According to HSE06, the (100) CGaTi3 surface in P4/mbm (11.6 Å film) has a theoretical band gap of 0.00 eV.
At the r2SCAN level, a Bi-for-Te substitution in stannite Cu2HgSiTe4 in I-42m (1 in 16) shows a lattice constant a of 6.148 Å, a lattice constant c of 11.92 Å, a mean distance from the doped site to its 4 nearest neighbours of 2.687 Å and a change in volume per atom of 0.488 %.
According to HSE06, the (110) FeIr2Ni8 surface in C2/m (10.3 Å film) has a theoretical band gap of 0.00 eV.
At the HISS level, the (001) surface of Al5Se8 in F-43m (15.6 Å film) shows a density of states within about 0.2 eV of the Fermi level of 0.244 states/eV per atom.
According to LDA, a sheet of In2S2Se in R-3m (1 layer) has an ionization energy of 6.55 eV.
According to r2SCAN, the (101) Sr4Zn surface in I4/m (7.5 Å film) has a density of states within about 0.2 eV of the Fermi level of 1.080 states/eV per atom.
According to HSE06, CdHg3Mg4S2Se6 in Cm has a theoretical band gap of 1.19 eV.
According to PBEsol, V3Cr2Ru in P4/mmm has a theoretical band gap of 0.00 eV.
According to SevenNet-l3i5 (machine-learned potential), F2H4HfK2 in Amm2 has a volume of 13.8 Å³ per atom.
According to r2SCAN, As3GaIn2 in R3 has a lattice constant a of 7.280 Å and a lattice constant c of 20.78 Å.
According to EAM (force field), the (10-10) CoNi3Pt2 surface in P-3m1 (4.6 Å film) has a surface energy of 2.40 J/m².
At the r2SCAN level, Ge2NpRh2 in I4/mmm shows a volume of 17.9 Å³ per atom.
According to SevenNet-0 (machine-learned potential), a B-for-Zn substitution (site 2 of 2) in O8Ta2Zn3 in C2/c (1 in 6) has a substitution energy of 0.06 eV.
At the PBEsol+D3(BJ) level, I6Li2Se in R-3 (remark: doubtful) shows a hole mass (harmonic mean over directions) of 0.735 m_e.
According to vdW-DF2, NTi2 in P-31m (remark: doubtful: it includes the strain energy of another functional's geometry) has a formation energy of -1.17 eV per atom. When NTi2 (P42/mnm) is measured, the formation enthalpy is -397.4 kJ/mol (handbook value quoted as experimental).
At the HSE06 level, the (110) LaPt surface in Fm-3m (8.4 Å film) shows a density of states within about 0.2 eV of the Fermi level of 0.563 states/eV per atom.
At the HSE06 level, the neutral Pt self-interstitial in PtScZn in Cmcm (36-atom cell, from the pure elements) (remark: doubtful: it includes the strain energy of another functional's geometry) shows a formation energy of 0.72 eV.
According to HSE06, HfTiNi2 in P21/m (remark: doubtful: it includes the strain energy of another functional's geometry) has a formation energy of -0.43 eV per atom.
According to r2SCAN-L, the (100) CaGe2Rh2 surface in I4/mmm (8.2 Å film) has a theoretical band gap of 0.00 eV.
At the mBEEF level, a neutral interstitial C atom in LaMgSn in P4/nmm (24-atom cell) shows a density of states within about 0.4 eV of the Fermi level of 0.578 states/eV per atom.
According to r2SCAN, the (101) In2Ni4Sr surface in I4/mcm (13.8 Å film) has a mean distance to the nearest neighbour of 2.530 Å, a distance between the film's outermost nuclei of 13.05 Å and a shortest distance between two atoms of 2.263 Å.
At the PBEsol level, La2YIn3SeS5 in Cm shows an electron effective mass of 0.78 electron masses.
According to WC, zinc-blende CdSe in F-43m has a hole mass (harmonic mean over directions) of 0.107 m_e. Measurements on CdSe (P63mc) find a hole mass of 0.6 m_e.
At the LDA level, S2SeSr3 in P-3m1 (remark: doubtful) shows an electron effective mass of 0.38 electron masses.
At the LDA+SOC level, the (110) surface of Y2CoAg in P4/mmm (4.7 Å film) shows a density of states within about 0.2 eV of the Fermi level of 1.260 states/eV per atom, a largest spin moment on one atom of 0.235 μB and a largest orbital moment on one atom, in size of 0.018 μB.
According to PBEsol+DMFT, CCr2Lu2Si2 in Fmmm has a largest lasting moment of a d shell in the paramagnet of 0.432 μB, a largest instantaneous moment of a d shell of 1.943 μB and a mass enhancement of the quasiparticles of 1.296.
According to vdW-DF2, the (100) Al5AsPSb3 surface in Imm2 (8.4 Å film) has an electron affinity of 3.97 eV.
According to HSE06, Cu2MgSSe3Si in Cm has a shortest distance between two atoms of 2.150 Å.
According to r2SCAN, the (11-20) CdCl6CsTl surface in P312 (6.8 Å film) has an ionization energy of 7.66 eV.
At the PBEsol level, BaBiHgRb in F-43m (remark: doubtful) shows a static dielectric constant of 31.7.
According to r2SCAN+SOC, an Ag-for-Pd substitution (site 1 of 2) in AuPd5Sr8 in I-4 (10% Ag) has a density of states within about 0.4 eV of the Fermi level of 0.487 states/eV per atom.
At the HSE12s level, the (100) surface of Nb3Al2 in P4/mbm (13.9 Å film) shows a work function of 4.19 eV.